First-principles data

Task: estimate the HSE06 hybrid DFT result for Na2YAuI5Br (space group P1).
Answer: E_f -1.4 eV atom⁻¹

Q: What does HSE06 hybrid DFT give for Cd₅HgSe₄Te₂ (space group P3m1) (uniaxial [112̄0] strain of +1.5%)?
A: The calculated smallest direct gap is 0.512 eV, the strain energy is 0.921 meV per atom and the uniaxial stress (+ tensile, − compressive) is 0.631 GPa.

Q: What does r2SCAN+rVV10 give for InBr₂I (space group C2/m)?
A: The E_f is -0.6 eV atom⁻¹.

Task: estimate the PBEsol+U result for Gd₃AlC (space group Pm3̄m) ((001) plane strained biaxially by -3.6%).
Answer: mean density of states in a window of roughly ±0.2 eV centred on EF 0.559 states/eV per atom, spin polarisation near the Fermi level -20.20 %, largest local spin magnetic moment μ_spin 6.919 μ_B, strain energy 37.39 meV per atom and half-trace of the in-plane stress tensor (compression negative) -7.435 GPa

Task: estimate the r2SCAN meta-GGA result for BaYSe₂F (space group P4/mmm) ((001) biaxial strain, ε∥ = -3%, ε⊥ = 0) (remark: without LO-TO splitting).
Answer: highest Γ-point phonon frequency 434 cm⁻¹

Task: estimate the GGA-PBEsol result for CsNaZnO₂ (space group C2/c).
Answer: E_f -1.4 eV atom⁻¹

Task: estimate the HSE06 hybrid DFT result for Ca₂Co₂CSi (space group C2/m).
Answer: mean density of states in a window of roughly ±0.4 eV centred on EF 0.256 states/eV per atom

Task: estimate the GGA-PBEsol result for ZrSn₂O₆ (space group P3̄1m).
Answer: modulus of rigidity (Hill average) 94.89 GPa, modulus of elasticity (Hill average) 244.6 GPa, C11 337.0 GPa, C12 156.1 GPa and C13 142.1 GPa

Q: What does DD-RSH-CAM give for Cd₄Mg₂STe₅ (space group P3m1)?
A: The calculated smallest direct gap is 2.015 eV.

Task: estimate the DD-r2SCANH result for zinc metavanadate (ZnV₂O₆) (space group Amm2) ((001) plane strained biaxially by +1%).
Answer: calculated VBM–CBM gap 4.6 eV
When unstrained ZnV2O6 (C2/m) is measured, the band gap is 2.09 eV (powder, diffuse reflectance).

Task: estimate the GGA-PBEsol result for thortveitite (Sc2Si2O7) (space group C2/m) (+1% uniaxial strain along [001], other dimensions held).
Answer: static relative permittivity 11

Task: estimate the GGA-PBEsol result for SrSnSSe (space group Pmm2).
Answer: θD from the mean sound velocity 235.5 K

Task: estimate the MGGAC result for Ga₂Se₂Te (space group I4₁md) (uniaxial [001] strain of -3%).
Answer: calculated VBM–CBM gap 2.7 eV

Q: What does vdW-DF-C09 give for Hf₃Mg₂ (space group R3̄m)?
A: The E_f is 0.2 eV atom⁻¹.

Task: estimate the GGA-PBEsol result for InBPSb (space group Pmm2).
Answer: calculated VBM–CBM gap 0.0 eV

Task: estimate the r2SCAN meta-GGA result for rock-salt ScN (space group Fm-3m) (-3% biaxial strain in the (110) plane).
Answer: strain energy 33.74 meV per atom and half-trace of the in-plane stress tensor (compression negative) -16.55 GPa

Q: What does HSE06 hybrid DFT give for PbZn3O4 (space group P-4m2)?
A: The calculated VBM–CBM gap is 1.4 eV.

Task: estimate the MACE-MPA-0 (machine-learned potential) result for Hf₆CNO (space group P312).
Answer: E_f -1.3 eV atom⁻¹

Q: What does AM05 give for ZrTiAl₆ (space group P4/mmm)?
A: The calculated VBM–CBM gap is 0.0 eV.

Task: estimate the optB88-vdW result for LaSbAs (space group P6̄m2) (remark: doubtful).
Answer: mean magnitude of the group velocity on the Fermi surface 6.348 10⁵ m/s

Task: estimate the GGA-PBEsol result for MgScAlS₄ (space group Imma).
Answer: electron effective mass m* 0.38 mₑ

Q: What does r2SCAN+rVV10+SOC give for zirconium(IV) selenide (ZrSe₂) (space group R3̄m)?
A: The calculated smallest direct gap is 1.217 eV.
Experiment gives ZrSe2 (P-3m1) a smallest direct gap of 1.61 eV.

Q: What does r2SCAN meta-GGA give for Zr2Cr3Ir (space group R-3m) (remark: without LO-TO splitting)?
A: The highest Γ-point phonon frequency is 320 cm⁻¹.

Q: What does AM05 give for InGeSb₂ (space group R3̄m) (remark: without LO-TO splitting)?
A: The highest Γ-point phonon frequency is 136 cm⁻¹.

Q: What does PET-OMAD-S (machine-learned potential) give for Cu₃Au₂Sn (space group C2/m) ((010) plane strained biaxially by -3%)?
A: The frequency of the lowest Γ-point optical mode (negative values denote imaginary frequencies) is 67.95 cm⁻¹.

Q: What does GAM give for WMo₃ (space group Cmmm)?
A: The atomic volume is 16 A^3/atom.

Q: What does GGA-PBEsol give for germanium diphosphide (GeP₂) (space group Pa3̄) (pressurized to 8 GPa)?
A: The mean density of states in a window of roughly ±0.4 eV centred on EF is 0.206 states/eV per atom.

Task: estimate the r2SCAN meta-GGA result for delafossite YCuO₂ (space group R3̄m) (uniaxial [112̄0] strain of -1%).
Answer: atomic volume 15 A^3/atom

Q: What does mTASK give for Cd₃SnS₂Se₂ (space group Cmmm)?
A: The mean density of states in a window of roughly ±0.2 eV centred on EF is 0.081 states/eV per atom.

Task: estimate the PET-OMAD-S (machine-learned potential) result for Al₃GaP₂As₂ (space group Amm2) (uniaxial [100] strain of +1.6%).
Answer: atomic volume 22 A^3/atom

Task: estimate the r2SCAN meta-GGA result for W₂SiGe (space group Pmmm) (keeping the Ti₂SiGe lattice).
Answer: frequency of the lowest Γ-point optical mode (negative values denote imaginary frequencies) -98.77 cm⁻¹

Q: What does GGA-PBEsol give for Ca₂IrInN (space group P4/mmm)?
A: The B0 is 83 GPa.